Calculated properties

MgScGaO4 (R3m), ε_[0001] = +1%, uniaxial by MACE-MPA-0+D3(BJ) (machine-learned potential) => V/N 11.4 Å³/atom
Cu3NbS4 (P-43m), lattice fixed to that of Cu3VS4 by HSE06 => calculated direct gap E_g,dir 3.114 eV
Ba2AlNbO6 (P4/mmm) by HSE06@PBE => calculated E_gap 2.34 eV
orthorhombic tridymite (SiO2) (C222_1) by BLYP => V/N 16.4 Å³/atom; vs experimental value: volume = 15.08 Å³/atom (diffraction)
ScGe2InTe5 (P3m1), at p = 4 GPa by rev-vdW-DF2 => volume change -8.708 %
BaSr2Sn3O6 (C2), lattice fixed to that of BaSr2Co3O6 by LAK => calculated E_gap 0.00 eV
cubic WO3 by revPBE (remark: doubtful: it includes the strain energy of another functional's geometry) => E_form -1.97 eV atom⁻¹; vs experimental value: formation enthalpy = -843 kJ/mol (ReO3 type)
Ga6N5P (P3m1) by PBEsol => second-order elastic constant C33 308.2 GPa, second-order elastic constant C44 70.46 GPa